When unstrained TiO2 (I41/amd) is measured, the volume is 11.17 Å³/atom (diffraction). We ran PBE on anatase TiO2 (I41/amd) (+0.5% uniaxial strain along [110]) and found that its V/N is 11.7 Å³/atom.
Measurements on NbTe2 (P-3m1) find a = 3.66 Å (nanostructure). Measurements on unstrained NbTe2 (hexagonal) find a density of 7.6 g/cm³ (298 K). When 1T-niobium ditelluride (P3̄m1, no. 164) (-1.5% biaxial strain parallel to (0001)) is calculated with PBE+D3(BJ), the length of lattice vector a is 3.580 Å, the lattice parameter c is 6.678 Å, the theoretical density is 7.800 g/cm3, the mean nearest-neighbor separation is 2.782 Å, the minimum first-shell coordination distance d_min of Nb is 2.782 Å and the distance from niobium to the furthest atom in its first coordination sphere is 2.782 Å.
We ran PBE on MnRb₂Te₂ (Ibam, no. 72) (-2.25% biaxial strain parallel to (001)) and found that its net magnetic moment μ is 1.00 μB per atom.
In the lab, SiO2 (P42/mnm) shows a volume of 7.75 Å³/atom (diffraction). We ran PBE on stishovite (SiO2) (P42/mnm) and found that its V/N is 8.1 Å³/atom.
We ran PBE on ordered Sc₀.₆Al₀.₄N (C2/m, no. 12) and found that its V/N is 10.4 Å³/atom.
When T′-phase lanthanum cuprate (under +1.5% shear between [100] and [001]) is calculated with PBEsol, the mean nearest-neighbor separation is 2.191 Å, the minimum first-shell coordination distance d_min of Cu is 1.981 Å and the distance from copper to the furthest atom in its first coordination sphere is 1.981 Å.
When BrF₃ (bromine trifluoride) (Cmc2₁, no. 36) ((001) biaxial strain, ε∥ = +1%, ε⊥ = 0) is calculated with PBE+D3(BJ), the harmonic average of the effective mass of holes over crystal directions is 2.171 m_0.
When Al₆Mg₄O₁₂S (I4̄3m, no. 217) is calculated with PW91, the me* is 0.39 m_0.
Experimentally, GaN (2H, P63mc) has a static permittivity of 8.9. When GaN (gallium(III) nitride) (P6₃/mmc, no. 194) is calculated with r2SCAN, the ε(0) is 48.7.
When ReSTe₃V (P3m1, no. 156) (P = 3 GPa) is calculated with rVV10, the calculated VBM–CBM gap is 0.00 eV.
We ran HSE06@PBE on a two-dimensional crystal of Hf₃S₅Te (in-plane εxx = εyy = +3%) and found that its calculated VBM–CBM gap is 2.14 eV.
When Cd₂HgS₂Se (P3m1, no. 156) (P = 1.5 GPa) is calculated with AM05 (remark: doubtful: the differences between the cells may be largely numerical noise or rounding), the calculated min. direct gap is 0.190 eV.
We ran r2SCAN on CuK₂O₇V₂ (P4̄2₁m, no. 113) and found that its net magnetic moment μ is 0.08 μB per atom.
We ran PBE on Nb5N6 (P63/mcm) and found that its average DOS within approximately ±0.4 eV of the Fermi level is 0.281 states/eV per atom.
When MoS₄Ta (Pm, no. 6) is calculated with rev-vdW-DF2, the length of lattice vector a is 5.646 Å, the cell parameter along the b axis is 3.253 Å, the lattice parameter c is 6.302 Å, the theoretical density is 6.097 g/cm3, the mean nearest-neighbor separation is 2.431 Å and the conventional unit cell angle β is 107.6 °.
When C₂SiTi (R3m, no. 160) (-1.5% biaxial strain parallel to (0001)) is calculated with PBEsol, the length of lattice vector a is 3.122 Å, the lattice parameter c is 16.12 Å, the theoretical density is 3.660 g/cm3, the mean nearest-neighbor separation is 1.917 Å, the minimum first-shell coordination distance d_min of Si is 1.895 Å and the distance from silicon to the furthest atom in its first coordination sphere is 1.900 Å.
When ordered InTe₀.₅Se₀.₅ (P3m1, no. 156) is calculated with HSE06@PBE, the calculated VBM–CBM gap is 0.58 eV.
When a two-dimensional crystal of ordered Hf₀.₅Ti₀.₅AsBr (in-plane εxx = εyy = +4%) is calculated with PBE+U (remark: doubtful), the VBM depth below vacuum is 5.42 eV.
When CoO₄Pb₂Zn (P4/mmm, no. 123) is calculated with PBE, the net magnetic moment μ is 0.25 μB per atom.
Experiment gives KF (Fm-3m) a volume of 19.11 Å³/atom (diffraction). When KF (potassium fluoride) (Fm3̄m, no. 225) is calculated with MS2, the V/N is 19.1 Å³/atom.
When a two-dimensional crystal of Bi₂STe₂ is calculated with PBEsol (remark: doubtful), the electron affinity (EA) is 4.98 eV.
When K₃Nb₂O₉Ta (Amm2, no. 38) (+4.5% biaxial strain parallel to (100)) is calculated with PBE0@PBE, the calculated min. direct gap is 5.655 eV.
When AgCl₆InRb₂ double perovskite ((001) biaxial strain, ε∥ = -1.5%, ε⊥ = 0) is calculated with PBEsol, the me* is 0.26 m_0.
Measurements on Hf0.5Ti0.5O2 (orthorhombic, Pbcn) find an optical gap of 3.42 eV (film, annealed, indirect allowed transition, XPS Hf:Ti 0.38:0.62, optical absorption). When ordered Hf₀.₅Ti₀.₅O₂ (P4̄m2, no. 115) (at the lattice parameters of HfSnO₄) is calculated with HSE06, the calculated VBM–CBM gap is 3.62 eV.
We ran PBEsol on Ag₂HgSi (F4̄3m, no. 216) and found that its average DOS within approximately ±0.2 eV of the Fermi level is 0.471 states/eV per atom and its mean Fermi velocity ⟨vF⟩ is 7.534 10⁵ m/s.
When MnFePtNi (P4mm) is calculated with r2SCAN (remark: not the ground state), the average DOS within approximately ±0.2 eV of the Fermi level is 0.812 states/eV per atom, the mean Fermi velocity ⟨vF⟩ is 3.193 10⁵ m/s, the spin polarization P close to the Fermi level is -62.00 % and the highest spin moment of any atom is 3.982 μB.
When CN₅TaW₅ (P3m1, no. 156) is calculated with r2SCAN, the ΔEf is -0.02 eV atom⁻¹.
Experimentally, unstrained Br3CsCu2 (Cmcm) has an optical gap of 3.89 eV (powder, photoluminescence excitation peak at room temperature). We ran r2SCAN on Br₃CsCu₂ (Cmcm, no. 63) (-3.6% biaxial strain parallel to (001)) (remark: doubtful: it relaxed to a cell whose proportions differ from the given one's by over 8%) and found that its calculated VBM–CBM gap is 1.93 eV.
We ran PBEsol on AgSScTe (Pmm2, no. 25) and found that its theoretical density is 5.843 g/cm3, its mean nearest-neighbor separation is 2.549 Å, its length of lattice vector a is 4.180 Å, its cell parameter along the b axis is 4.758 Å, its lattice parameter c is 4.466 Å and its average of the 2 shortest interatomic distances from the Ag site is 2.505 Å.
When ordered Cd₀.₅Zn₀.₅Te (R3m, no. 160) (-2.4% biaxial strain parallel to (0001)) is calculated with WC, the me* is 0.05 m_0.
We ran optB88-vdW on Hf₃Si₂W (C2, no. 5) (at the lattice parameters of Ta₃WSi₂) and found that its average DOS within approximately ±0.4 eV of the Fermi level is 0.506 states/eV per atom.
When Au2HgSn (P-6m2) (at 1 GPa) is calculated with MACE-MPA-0 (machine-learned potential), the V/N is 23.6 Å³/atom.